Calculated properties

Li2HgSiSe4 [No. 121], (100) face, 11.4 Å film by r2SCAN → calculated smallest direct gap 1.582 eV
gadolinia [No. 206], substitutional hydrogen on the oxygen site, 1 in 24 by r2SCAN → net magnetic moment of the simulation cell (spin only) 113 μB, max. atomic spin moment ms 6.969 μB
Fr2NaFeCl6 [No. 225], (110) face, 11.0 Å film by PBEsol → VBM depth below vacuum 5.88 eV
La2RhAl4Ge2 [No. 139], (100) face, 8.5 Å film by HSE06 → density of states within about 0.2 eV of the Fermi energy 0.381 states/eV per atom
La5PSe4 [No. 139] by HSE06 → density of states within about 0.4 eV of the Fermi energy 0.417 states/eV per atom
Ti3Mo2Zn, (101) thin film, about 9 Å thick ({310} on the underlying cubic axes), with Nb for the outermost Ti by optB86b-vdW → electron work function 3.81 eV
silver tetrathiophosphate [No. 31] by HSE06 → calculated band gap Eg 2.28 eV [expt.: optical gap 2.43 eV (at room temperature, by diffuse reflectance)]
ordered PbS0.625Se0.375 [No. 25] by HSE06 → calculated largest Eg near the Fermi energy 0.806 eV, calculated HOMO-LUMO gap 0.806 eV
Mg14InBi [P-6m2], Li substituting for Mg (next to 1 Bi, 1 In and 10 Mg), 1 in 42 by HSE06 (remark: doubtful) → density of states within about 0.4 eV of the Fermi energy 0.347 states/eV per atom
TiCoNiZn [No. 216] by PBEsol → a-axis length 5.757 Å
Fe4Co3PtNi2 [No. 38], (010) face, 5.4 Å film by HSE06 → max. atomic spin moment ms 3.433 μB
YRhAu2 [No. 119], (100) face, 12.5 Å film by HSE06 → electron work function 3.77 eV
ScRuPtSn [No. 119], (100) face, 10.7 Å film by HISS → calculated band gap Eg 0.00 eV
Ta2NbW5 [No. 115], substitutional scandium on the niobium site, 1 in 4 by PET-OMat-S (machine-learned potential) → substitution energy 0.95 eV
Rb2BaSn2Se4 [No. 12] by WC (remark: doubtful: it includes the strain energy of another functional's geometry) → formation energy per atom -1.05 eV atom⁻¹
Te2P2S [No. 12] by rVV10 → bulk modulus K 40 GPa